With DFT (PBE), we obtain for Al_Sn in ilmenite-type SnZnO3 (R-3) (1 in 8) a calculated widest band gap in the vicinity of the Fermi level of 1.416 eV and a calculated E_gap (HOMO-LUMO) of 0.000 eV. In experiments on undoped SnZnO3 (R-3), the band gap is 3.7 eV (powder, optical absorption).